First-principles data

Lu2Nb2S3O5 (space group P1, no. 1) by DFT-PBEsol -> static dielectric constant ε_0 30.6
Tl2SbBi (space group I-42d, no. 122) by PET-OMAD-S (machine-learned potential) -> elastic constant C44 17.11 GPa, Poisson's ratio from the Hill-averaged bulk and shear moduli 0.336, longitudinal wave velocity of the polycrystalline aggregate 2.516 km s⁻¹, v_t (polycrystal) 1.250 km s⁻¹, Debye temperature (elastic) 124.0 K
Mg2B2C (space group C2/m, no. 12) by HSEsol -> v_t (polycrystal) 3.324 km s⁻¹, Debye temperature (elastic) 473.7 K
Cd2SnGeP4 (space group I-4, no. 82) by OFR2 -> enthalpy of formation -0.13 eV per atom
KAgN2S6 (space group R3m, no. 160) by DFT (LDA) (remark: doubtful: it includes the strain energy of another functional's geometry) -> formation energy referenced to the R3m phases of KNS3 and AgNS3 20.33 meV/atom
YCo4Ga (space group F-43m, no. 216) by hybrid DFT (HSE06) -> mean density of states in a window of roughly ±0.2 eV centred on E_F 0.332 states/eV per atom, spin polarisation of the electronic states near the Fermi level 16.02 %, maximum spin magnetic moment on a single atom 2.062 μ_B; vs measured: YCo4Ga (alloy, P6/mmm): ordered moment 1.6 μB (for Co, 2 K, powder neutron diffraction)
MgLa2TiO6 (space group C2/m, no. 12) by MS1 -> enthalpy of formation -3.44 eV per atom
Hf5Cd (space group P4/mmm, no. 123), +2% uniaxial strain along [100], other dimensions held by AM05 -> mean density of states in a window of roughly ±0.2 eV centred on E_F 1.166 states/eV per atom, E(ε) − E(0) 4.344 meV/atom, uniaxial tensile stress (negative in compression) 3.273 GPa
TiS (space group P63/mmc), -2.4% biaxial strain in the (10-10) plane by hybrid DFT (HSE06) (remark: without LO-TO splitting) -> ω_max(Γ) 380 1/cm
Si6GeCSn4 (space group C2, no. 5) by HSE12 -> formation energy referenced to the Imm2 phases of Si3GeSn2 and Si3CSn2 -31.93 meV/atom
ordered Zr0.5Ti0.5Si (space group Pmn21, no. 31) by DFT-PBEsol -> atomic volume 15.9 Å³ per atom
Ga6AlP3Bi4 (space group R3m, no. 160) by DFT-PBEsol -> elastic constant C33 103.7 GPa, elastic constant C44 22.44 GPa, Poisson's ratio from the Hill-averaged bulk and shear moduli 0.294, longitudinal wave velocity of the polycrystalline aggregate 3.751 km s⁻¹, v_t (polycrystal) 2.027 km s⁻¹, Debye temperature (elastic) 226.0 K
Heusler TiFe2Sn (space group Fm-3m, no. 225), +5.4% shear strain between [001] and [110] by hybrid DFT (HSE06) -> calculated bandgap 1.30 eV
YInCO (space group R-3m, no. 166) by MACE-MPA-0 (machine-learned potential) -> G_VRH 54.22 GPa, VRH Young's modulus 142.0 GPa, elastic constant C11 213.8 GPa, elastic constant C12 77.49 GPa, elastic constant C13 81.53 GPa, elastic constant C33 209.0 GPa
SeO2 (space group Fdd2) by DFT (r2SCAN) (remark: doubtful: two programs disagree under PBEsol) -> lowest optical-branch frequency at the BZ center (negative for an imaginary mode) -129.1 1/cm
BaCu2P2 (space group P4/nmm) by DFT-PBEsol (remark: without LO-TO splitting) -> ω_max(Γ) 280 1/cm
RbSrCaO6I (space group R3) by DFT (r2SCAN) -> atomic volume 16.2 Å³ per atom
LiInTe2 (space group P3m1, no. 156) by r2SCAN+rVV10 -> atomic volume 29.5 Å³ per atom
Cs2HfCl4Br2 (space group C2/m, no. 12) by r2SCAN+D3(BJ) -> enthalpy of formation -2.29 eV per atom
Ti3Ge (space group Pm-3n, no. 223), on the lattice of Ti3Sn by revTPSS -> mean density of states in a window of roughly ±0.2 eV centred on E_F 1.605 states/eV per atom, spin polarisation of the electronic states near the Fermi level 10.22 %, maximum spin magnetic moment on a single atom 0.206 μ_B
zinc blende InP (space group F-43m, no. 216) by DFT-PBEsol -> atomic volume 25.4 Å³ per atom; vs measured: volume 25.27 Å³/atom (diffraction)
Ru2HfGe2 (space group I4/mmm) by PET-OMat-S (machine-learned potential) -> elastic constant C44 30.81 GPa, Poisson's ratio from the Hill-averaged bulk and shear moduli 0.392, longitudinal wave velocity of the polycrystalline aggregate 4.708 km s⁻¹, v_t (polycrystal) 1.985 km s⁻¹, Debye temperature (elastic) 261.1 K
K3AlP2 (space group Ibam, no. 72), +1.6% biaxial strain in the (001) plane by DFT (r2SCAN) -> calculated bandgap 1.14 eV
Mg5Ag (space group R32, no. 155) by DFT-PBEsol -> electron-phonon resistivity at 300 K 5.4 μΩ cm
Nowotny–Juza LiMgAs by PBE0@PBE -> calculated direct band gap 3.132 eV
Sr4PN3 (space group Cm, no. 8) by DFT-PBEsol -> enthalpy of formation -0.66 eV per atom
anatase HfO2, -2% uniaxial strain along [001] by PET-OMAD-S+D3(BJ) (machine-learned potential) -> atomic volume 13.5 Å³ per atom; vs measured: unstrained HfO2 (P21/c): volume 11.53 Å³/atom (diffraction)
NbPtAl2 (space group P4/mmm, no. 123) by SCAN (remark: doubtful: it includes the strain energy of another functional's geometry) -> enthalpy of formation -0.80 eV per atom
K2PtSeS (space group C2/c, no. 15) by hybrid DFT (HSE06) (remark: doubtful: it includes the strain energy of another functional's geometry) -> formation energy referenced to the Immm phases of K2PtSe2 and K2PtS2 7.495 meV/atom
MoPd (space group Pmma, no. 51) by rMS-RPBEl -> atomic volume 14.9 Å³ per atom
CsB2NbO6 (space group R-3m, no. 166) by DD-r2SCANH -> calculated direct band gap 5.266 eV
CdTiSeO6 (space group P312, no. 149) by r2SCAN+rVV10 (remark: doubtful) -> hole effective mass m_h* harmonically averaged over directions 1.976 m₀